DFT results

Compound  Symmetry  Case  Theory  Remark  Result  experimental value
BaCuGaP2  Pmc21, #26  -  r2SCAN  -  ρ_calc 5.41 g/cm3; decomposition energy (negative if stable) 22 meV atom⁻¹; cohesive energy per atom 3.84 eV/atom; DOS at EF 0.03 per eV per atom  -
GeV3OS4  P-1, #2  -  r²SCAN+rVV10  -  ρ_calc 4.18 g/cm3; decomposition energy (negative if stable) 97 meV atom⁻¹; cohesive energy per atom 5.04 eV/atom; DOS at EF 0.20 per eV per atom  -
LuCoC  P21/c, #14  (210) surface, no spin  r2SCAN  -  work function 2.75 eV  -
TiW7  P4/mmm  -  r2SCAN  -  bulk modulus K 291 GPa  -
monoclinic dinitrogen tetroxide  P21/c, #14  (21-1) surface  r²SCAN+rVV10  -  surface energy per unit area 0.15 J/m^2  -
AgIn2AsS2  I-4m2, #119  -  AFQMC on cohesion (with the RPA's size correction)  -  atomisation energy per atom calculated with AFQMC 3.31 eV/atom; correlation share of E_coh 46 %  -
ordered CuGe0.5Si0.5O3  Pmma, #51  -  r²SCAN+U  -  ρ_calc 4.56 g/cm3; decomposition energy (negative if stable) 28 meV atom⁻¹  -
Ba2PdO3  Immm  -  HSE06  -  calculated electronic band gap 1.68 eV  -
Ta2RuAu  Fm-3m, #225  -  r2SCAN  -  V/N 16.9 Å³ per atom  -
Fe3Co3Pt2  Amm2, #38  -  r2SCAN  -  magnetic moment per atom 1.97 μB/atom  -
Fe2Pt  I4/mmm, #139  -  r2SCAN  -  μ_0M (r2SCAN) 1.87 T  -
Mg2CrAu  P4/mmm, #123  -  r2SCAN  -  max. atomic moment 3.24 Bohr magnetons; saturation magnetization 0.04 T; Fermi-level spin polarization magnitude 2 %  -
CoF2  Pa-3  -  r²SCAN+U  -  rigidity modulus 51 GPa; tensile modulus 135 GPa  CoF2 (P42/mnm): shear modulus 39.2 GPa (single crystal, Voigt-Reuss-Hill average of measured single-crystal constants)
BaMoO3  R-3m, #166  -  r2SCAN  -  magnetic moment per atom 0.00 μB/atom  -
Ni2GeTe5  R3m, #160  -  r²SCAN+rVV10  -  magnetic moment per atom 0.00 μB/atom  -
Cu2Al2O5  C2/c  -  r2SCAN  -  max. atomic moment 0.60 Bohr magnetons; saturation magnetization 0.00 T; energy by which FM order is favored over the best competing order -40 meV per magnetic atom  -
Ni2MnO2(BO3)  Pbam, #55  -  r²SCAN+U  -  V/N 9.4 Å³ per atom  -
BaNiTiO4  I4/mmm, #139  -  r²SCAN+U  -  V/N 12.6 Å³ per atom  -
Mn2Ni3Si3  Pnma  -  r2SCAN  the magnetic order is undecided  magnetic moment per atom 0.00 μB/atom  -
NiCr2ZrO6  R3, #146  -  r²SCAN+U  -  heat of formation -2.53 eV/atom  -
MgPd2  Pnma, #62  -  r²SCAN+DMFT at 600 K with a fixed double counting, paramagnetic  -  band gap of the paramagnetic state from DMFT 0.0 eV; m*/m_band (DMFT) 1.00; DMFT-calculated electronic heat capacity coefficient per f.u. 1.1 mJ/(mol K²); maximum DMFT instantaneous local moment √⟨m_z²⟩ 0.39 Bohr magnetons; largest long-time local moment (z component, paramagnetic DMFT) 0.00 Bohr magnetons  -
lanthanum tantalum oxynitride  I212121, #24  (130) surface  r²SCAN+rVV10  -  IP 4.59 eV  -
HfFe2Co2Al8  C2/m  -  r2SCAN  -  magnetic moment per atom 0.00 μB/atom  -
Sr5GeAs2  P21/c, #14  -  r2SCAN  -  V/N 33.7 Å³ per atom  -
LiAg2F6  Pc, #7  -  HSEsol  -  calculated electronic band gap 1.94 eV  -
Cs2SiH6  Fm-3m, #225  -  diffusion Monte Carlo on cohesion (with LDA's fixed nodes)  -  DMC cohesive energy 2.57 eV/atom  -
Na2BiIO6  R-3, #148  -  r²SCAN+rVV10  -  heat of formation -1.19 eV/atom  -
YMo2N5  C2/c, #15  -  r²SCAN+rVV10  -  ρ_calc 6.79 g/cm3; decomposition energy (negative if stable) -90 meV atom⁻¹; cohesive energy per atom 6.04 eV/atom  -
NiGe6  P-3m1  -  r2SCAN  -  V/N 19.3 Å³ per atom  -
KNaTc2O6  Fm-3m  -  r2SCAN  -  heat of formation -1.78 eV/atom  -
W3Se5S5  P21  (001) surface  r²SCAN+rVV10  -  IP 5.00 eV  -
Fe11Ni9Si12  Amm2, #38  -  PBEsol  -  V/N 10.9 Å³ per atom  -